Simulation summary

Task: estimate the GGA-PBE result for the lutetium nickel aluminum oxide Lu2NiAlO6 [P4/mmm] (under an applied pressure of 4.5 GPa).
Answer: unit-cell parameter a 3.681 Å, c lattice constant 7.288 Å, calculated density 8.939 g/cm^3, mean NN distance 1.978 Å and average Lu-site bond length (12 nearest neighbors) 2.594 Å

Task: estimate the GGA-PBEsol result for the yttrium silicide YSi3 [Pm-3m] (under an applied pressure of 10 GPa).
Answer: unit-cell parameter a 3.971 Å, calculated density 4.592 g/cm^3, mean NN distance 2.808 Å and average Si-site bond length (12 nearest neighbors) 2.808 Å

Task: estimate the GGA-PBE result for the cesium mercury arsenide CsHg4As3 [P4/mmm] (remark: doubtful).
Answer: unit-cell parameter a 4.869 Å and c lattice constant 9.876 Å

Task: estimate the GGA-PBEsol result for the barium zirconium selenide BaZrSe3 [P63/mmc].
Answer: unit-cell parameter a 7.062 Å, c lattice constant 6.285 Å, calculated density 5.694 g/cm^3 and mean NN distance 2.841 Å

Task: estimate the GGA-PBE result for Li2Ag4ZnPb intermetallic [R-3m] (under biaxial strain of -3.6% in the (0001) plane).
Answer: unit-cell parameter a 4.458 Å, c lattice constant 24.32 Å, calculated density 8.544 g/cm^3, mean NN distance 2.707 Å, d_min(Zn–first shell) 2.655 Å and longest Zn–neighbour distance in the first coordination sphere 2.716 Å

Q: What does r²SCAN give for ordered Hg0.5Zn0.5S [Cm] (under biaxial strain of +1.5% in the (010) plane)?
A: The unit-cell parameter a is 15.00 Å, the b is 3.908 Å, the c lattice constant is 9.766 Å, the calculated density is 5.961 g/cm^3, the mean NN distance is 2.425 Å and the d_min(S–first shell) is 2.358 Å.

Q: What does GGA-PBEsol give for GeSi2O6 [C222]?
A: The unit-cell parameter a is 5.143 Å, the b is 9.044 Å, the c lattice constant is 5.667 Å, the calculated density is 2.833 g/cm^3 and the mean NN distance is 1.630 Å.

Q: What does GGA-PBEsol give for ordered Hf0.5Ti0.5Si [Pmc21]?
A: The unit-cell parameter a is 3.697 Å, the b is 5.106 Å, the c lattice constant is 6.684 Å, the calculated density is 7.438 g/cm^3, the mean NN distance is 2.521 Å and the d_min(Ti–first shell) is 2.632 Å.

Task: estimate the r²SCAN result for ZrTiVSi3 [Amm2].
Answer: unit-cell parameter a 3.645 Å, b 3.733 Å, c lattice constant 13.68 Å, calculated density 4.894 g/cm^3, mean NN distance 2.620 Å and d_min(Zr–first shell) 2.767 Å

Q: What does GGA-PBEsol give for Ta5Nb2Ru7 intermetallic [P4/mmm] (under biaxial strain of +3% in the (001) plane)?
A: The unit-cell parameter a is 3.113 Å, the c lattice constant is 22.96 Å, the calculated density is 13.42 g/cm^3, the mean NN distance is 2.700 Å, the d_min(Ta–first shell) is 2.641 Å and the longest Ta–neighbour distance in the first coordination sphere is 3.298 Å.

Task: estimate the GGA-PBEsol result for Mn2SSe [C2/m].
Answer: unit-cell parameter a 6.295 Å, b 3.658 Å, c lattice constant 6.343 Å, calculated density 5.338 g/cm^3, mean NN distance 2.539 Å and β (conventional cell) 109.8 deg

Experiment gives unstrained Hf0.5Ti0.5O2 (Pbcn) a density of 7.21 g/cm³.
Q: What does GGA-PBEsol give for ordered Hf0.5Ti0.5O2 [C2] (under biaxial strain of +1% in the (001) plane)?
A: The unit-cell parameter a is 5.542 Å, the b is 5.549 Å, the c lattice constant is 5.631 Å, the calculated density is 6.349 g/cm^3, the mean NN distance is 1.928 Å and the d_min(Ti–first shell) is 1.873 Å.

Q: What does GGA-PBE give for CoAg3Cu2 intermetallic [P4mm] (under an applied pressure of 1.5 GPa)?
A: The unit-cell parameter a is 2.795 Å, the c lattice constant is 11.19 Å, the calculated density is 9.686 g/cm^3, the mean NN distance is 2.622 Å, the d_min(Co–first shell) is 2.484 Å and the longest Co–neighbour distance in the first coordination sphere is 3.045 Å.

Q: What does GGA-PBEsol give for FeCoPd [P3m1]?
A: The unit-cell parameter a is 2.631 Å, the c lattice constant is 6.180 Å, the calculated density is 9.918 g/cm^3 and the mean NN distance is 2.484 Å.

Task: estimate the GGA-PBE result for wurtzite Si0.5Ge0.5 [P63mc] (-1.2% axial strain in the [0001] direction).
Answer: unit-cell parameter a 3.959 Å, c lattice constant 6.448 Å, calculated density 3.822 g/cm^3, mean NN distance 2.422 Å, d_min(Si–first shell) 2.422 Å and longest Si–neighbour distance in the first coordination sphere 2.424 Å

Q: What does GGA-PBEsol give for Ru2Rh3Co3 intermetallic [P3m1]?
A: The unit-cell parameter a is 2.635 Å, the c lattice constant is 16.65 Å, the calculated density is 11.40 g/cm^3, the mean NN distance is 2.555 Å, the d_min(Co–first shell) is 2.526 Å and the longest Co–neighbour distance in the first coordination sphere is 2.635 Å.

Q: What does GGA-PBE give for a sheet of V2O5?
A: The unit-cell parameter a is 3.584 Å, the b is 11.29 Å, the mean NN distance is 1.697 Å, the vertical distance between the top and bottom atoms is 4.470 Å, the d_min(V–first shell) is 1.574 Å and the longest V–neighbour distance in the first coordination sphere is 1.574 Å.

Task: estimate the GGA-PBEsol result for Si5Ge2CSn2 [Imm2] (under an applied pressure of 1.5 GPa).
Answer: unit-cell parameter a 3.829 Å, b 3.850 Å, c lattice constant 27.71 Å, calculated density 4.350 g/cm^3, mean NN distance 2.305 Å and d_min(Ge–first shell) 2.356 Å

Task: estimate the GGA-PBEsol result for CuSiSb2 [P4/mmm] (under an applied pressure of 6 GPa).
Answer: unit-cell parameter a 3.204 Å, c lattice constant 7.133 Å, calculated density 7.601 g/cm^3, mean NN distance 2.858 Å, d_min(Sb–first shell) 2.832 Å and longest Sb–neighbour distance in the first coordination sphere 3.398 Å

Task: estimate the GGA-PBEsol result for the gallium aluminum nitride GaAl2N3 [P3m1].
Answer: unit-cell parameter a 3.124 Å, c lattice constant 7.650 Å, calculated density 4.256 g/cm^3 and mean NN distance 1.901 Å

Task: estimate the GGA-PBE result for the gallium aluminum oxide GaAlO3 [Cm] (under biaxial strain of -1% in the (010) plane).
Answer: unit-cell parameter a 12.06 Å, b 3.028 Å, c lattice constant 5.735 Å, calculated density 4.727 g/cm^3, mean NN distance 1.834 Å and d_min(O–first shell) 1.781 Å

Q: What does GGA-PBEsol give for ordered W0.5Mo0.5N [P3m1] (+2.4% axial strain in the [11-20] direction)?
A: The unit-cell parameter a is 2.838 Å, the c lattice constant is 11.36 Å, the calculated density is 12.72 g/cm^3, the mean NN distance is 2.143 Å, the d_min(W–first shell) is 2.118 Å and the longest W–neighbour distance in the first coordination sphere is 2.239 Å.

Q: What does r²SCAN give for Ti3MoCN [Imm2] (-1.5% axial strain in the [010] direction)?
A: The unit-cell parameter a is 4.174 Å, the b is 4.190 Å, the c lattice constant is 8.746 Å, the calculated density is 5.766 g/cm^3, the mean NN distance is 2.045 Å and the d_min(N–first shell) is 2.053 Å.

Q: What does GGA-PBEsol give for the gallium aluminum antimonide GaAl2Sb3 [P3m1]?
A: The unit-cell parameter a is 4.349 Å, the c lattice constant is 10.65 Å, the calculated density is 4.652 g/cm^3 and the mean NN distance is 2.659 Å.

Q: What does rev-vdW-DF2 give for the tungsten zirconium tin selenide WZr2SnSe8 [Pm] (under an applied pressure of 4 GPa)?
A: The unit-cell parameter a is 6.563 Å, the b is 3.601 Å, the c lattice constant is 11.81 Å, the calculated density is 6.772 g/cm^3, the mean NN distance is 2.610 Å and the average Se-site bond length (3 nearest neighbors) is 2.655 Å.

Task: estimate the r²SCAN result for NbW2Mo intermetallic [Pm] (+1.5% axial strain in the [100] direction).
Answer: unit-cell parameter a 2.805 Å, b 4.489 Å, c lattice constant 5.286 Å, calculated density 14.11 g/cm^3, mean NN distance 2.749 Å and d_min(Mo–first shell) 2.748 Å

Experiment gives Ta3FeS6 (ordered 2s-NbS2 superstructure, P6322) a = 5.739, c = 12.289 Å (X-ray powder diffraction).
Task: estimate the GGA-PBE result for the tantalum iron sulfide Ta3FeS6 [P6322] (AFM, alternating (0001) planes).
Answer: unit-cell parameter a 5.734 Å, c lattice constant 11.68 Å, calculated density 7.899 g/cm^3 and mean NN distance 2.360 Å

Task: estimate the PBE+D3(BJ) result for the tungsten rhenium selenide WReSe4 [P-6m2].
Answer: unit-cell parameter a 3.278 Å, c lattice constant 12.66 Å, calculated density 9.664 g/cm^3, mean NN distance 2.530 Å, d_min(Re–first shell) 2.522 Å and longest Re–neighbour distance in the first coordination sphere 2.522 Å

When unstrained FeSi (P213) is measured, the density is 6.16 g/cm³ (X-ray). When unstrained FeSi (cubic B20, P213) is measured, a = 4.484 Å (300 K, powder x-ray diffraction).
Q: What does GGA-PBEsol give for ε-FeSi [P213] (-1% biaxial strain in the (111) plane)?
A: The unit-cell parameter a is 4.402 Å, the calculated density is 6.536 g/cm^3, the mean NN distance is 2.261 Å, the d_min(Fe–first shell) is 2.255 Å, the longest Fe–neighbour distance in the first coordination sphere is 2.725 Å and the lattice strain Δd/d0 of the (111) planes is 0.597 %.

Q: What does r²SCAN give for Pb2HfZrO6 [P4mm] (+1.6% biaxial strain in the (110) plane)?
A: The unit-cell parameter a is 5.851 Å, the c lattice constant is 4.294 Å, the calculated density is 8.814 g/cm^3, the mean NN distance is 2.132 Å, the d_min(Hf–first shell) is 1.972 Å and the longest Hf–neighbour distance in the first coordination sphere is 2.322 Å.

Q: What does r²SCAN give for ordered Cd0.5Hg0.5Se0.25Te0.75 [R3m] (under biaxial strain of +0.75% in the (0001) plane)?
A: The unit-cell parameter a is 4.616 Å, the c lattice constant is 44.39 Å, the calculated density is 6.615 g/cm^3, the mean NN distance is 2.780 Å, the d_min(Te–first shell) is 2.832 Å and the longest Te–neighbour distance in the first coordination sphere is 2.848 Å.

Q: What does GGA-PBEsol give for the lithium nickel aluminum oxide Li2NiAlO4 [C2/m] (under biaxial strain of +3% in the (001) plane)?
A: The unit-cell parameter a is 9.904 Å, the b is 2.925 Å, the c lattice constant is 4.795 Å, the calculated density is 3.994 g/cm^3, the mean NN distance is 1.914 Å and the d_min(Al–first shell) is 1.869 Å.